Simulation summary

AlAsSSe3 in P1, No. 1, ε_[010] = +0.8%, uniaxial | r2SCAN meta-GGA | volume: 27 Å³ per atom
TiGa7 intermetallic in Fm-3m, No. 225, biaxially strained by +1% in the (001) plane | PBEsol+SOC | DOS near EF (about ±0.2 eV): 0.536 states/eV per atom | energy difference ΔE with respect to the unstrained lattice: 1.211 meV atom⁻¹ | direction-averaged in-plane stress σip (positive for tension): 1.100 GPa
Y3C (yttrium carbide) in R-3m, No. 166 | MACE-MPA-0 (machine-learned potential) | volume: 26 Å³ per atom
FePd6Ni2 intermetallic in Fmmm, No. 69, biaxially strained by +2.4% in the (001) plane | DFT (PBEsol) | distance from Pd to its farthest first-shell neighbor: 2.858 Å | strain along the (001) plane normal: -2.929 %
Bi3S4 (bismuth sulfide) in R-3m, No. 166 | r2SCAN+rVV10 | volume: 26 Å³ per atom
MgZrZn intermetallic in P4/nmm, No. 129 | PET-MAD-S 1.6 (machine-learned potential) (remark: doubtful: it relaxed to a cell whose proportions differ from the given one's by over 8%) | volume: 20 Å³ per atom
AsS2 in C2/m | PBEsol+D3 | calculated minimum direct band gap: 1.500 eV
NiCl3 (nickel chloride) in R-3c, No. 167 | r2SCAN meta-GGA | volume: 19 Å³ per atom
ordered W1.5Mo1.5Ni in P4mm, No. 99 | DFT-LDA | DOS near EF (about ±0.2 eV): 0.780 states/eV per atom
C5H10N2O7P2 in P-1 | r2SCAN+D4 (remark: doubtful) | effective mass of electrons: 7.98 mₑ
IrO6RbSb in P312, No. 149, shear strain of +5.4% between the [11-20] and [0001] directions | N12 | DOS near EF (about ±0.2 eV): 0.435 states/eV per atom | spin polarisation near the Fermi level: 48.45 % | largest on-site spin moment: 1.252 μ_B | energy difference ΔE with respect to the unstrained lattice: 1.639 meV atom⁻¹ | shear stress σs: 0.540 GPa
Al3CuP2S2 in P-4m2, No. 115 | HSE06 hybrid DFT | elastic constant C33: 116.6 GPa | elastic constant C44: 53.27 GPa | Poisson's ratio from the Hill-averaged bulk and shear moduli: 0.287 | polycrystalline P-wave velocity: 7.020 km/s | transverse sound velocity vt of the polycrystalline aggregate: 3.834 km/s | Debye temperature from elastic wave velocities: 472.2 K
TaW4Cr4 intermetallic in I4/mmm, No. 139, +2% biaxial (001) strain at constant perpendicular cell length | HSE06 hybrid DFT | calculated band gap: 0.0 eV
MnCo2Pt9 intermetallic in P4/mmm, No. 123 | r2SCAN meta-GGA | frequency of the lowest Γ-point optical mode (negative values denote imaginary frequencies): 61.81 1/cm
RbMgCrI6 in P312 | M08-HX | largest on-site spin moment: 3.389 μ_B
Ru9Ni intermetallic in P-6m2, No. 187 | PET-OMat-S (machine-learned potential) | bulk elastic modulus: 281 GPa
Rb2TiCl5 in P4/mmm | PBEsol+DMFT | highest long-lived on-site d-electron moment in the paramagnetic (PM) phase: 0.987 μ_B | largest unscreened (instantaneous) d-shell local moment: 1.397 μ_B
Pd6AuAg intermetallic in P4/mmm, No. 123 | r2SCAN meta-GGA | elastic constant C44: 72.51 GPa | Poisson's ratio from the Hill-averaged bulk and shear moduli: 0.364 | polycrystalline P-wave velocity: 4.330 km/s | transverse sound velocity vt of the polycrystalline aggregate: 2.000 km/s | Debye temperature from elastic wave velocities: 269.2 K
Cu3Mg2O6Sb in R-3c, No. 167 | N12-SX | calculated band gap: 2.5 eV
Fe3Cu4 intermetallic in R3, No. 146 | MACE-MPA-0 (machine-learned potential) | frequency of the lowest Γ-point optical mode (negative values denote imaginary frequencies): 120.2 1/cm
RbCuSi2 (rubidium copper silicide) in P4_2/mmc, No. 131 | HSE06 hybrid DFT | calculated minimum direct band gap: 1.278 eV
GdCoPb5 intermetallic in P4/mmm, No. 123, biaxially strained by +2% in the (001) plane | DFT (PBEsol) | strain along the (001) plane normal: -1.821 %
GaS (gallium sulfide) in R-3m, No. 166, biaxially strained by +1% in the (10-10) plane | HSE06+D3 | volume: 22 Å³ per atom; vs lab value: unstrained GaS (P63/mmc): volume = 21.57 Å³/atom (diffraction)
Al4InP2Sb3 in Imm2, No. 44, ε_[001] = +0.75%, uniaxial | revPBE0 | calculated band gap: 2.2 eV